* magnesium chromite [Fd-3m, no. 227]: DFT-r2SCAN cell volume per atom 10.4 A^3/atom [experiment: volume 10.32 Å³/atom (293 K, diffraction)]
* Er-211 (Er211): r²SCANh cell volume per atom 13.2 A^3/atom [experiment: volume 13.53 Å³/atom (diffraction)]
* willemite (zinc silicate): DFT-r2SCAN cell volume per atom 12.4 A^3/atom [experiment: volume 12.46 Å³/atom (diffraction)]
* thorium(IV) nitride [R-3m, no. 166]: DFT-PBE cell volume per atom 17.1 A^3/atom [experiment: volume 16.94 Å³/atom (diffraction)]
* Ta2AlC MAX phase: r²SCAN0 cell volume per atom 14.1 A^3/atom
* hexagonal hafnium diboride: revPBE cell volume per atom 10.1 A^3/atom [experiment: volume 9.90 Å³/atom (diffraction)]
* A15 vanadium-gallium: PBE0 cell volume per atom 14.7 A^3/atom
* M-type hexaferrite PbFe12O19: revPBE cell volume per atom 11.1 A^3/atom [experiment: volume 10.44 Å³/atom (diffraction)]
* Nb5Ge3 [I4/mcm, no. 140]: r²SCANh cell volume per atom 16.6 A^3/atom
* FeB-type YPt [Pnma]: HSEsol cell volume per atom 21.4 A^3/atom
* O3-lithium cobalt oxide: rev-vdW-DF2 cell volume per atom 8.1 A^3/atom [experiment: volume 8.04 Å³/atom (298 K, diffraction)]
* hexagonal praseodymium(III) oxide: r²SCAN+rVV10 cell volume per atom 15.8 A^3/atom [experiment: Pr2O3 (P321): volume 15.40 Å³/atom (diffraction)]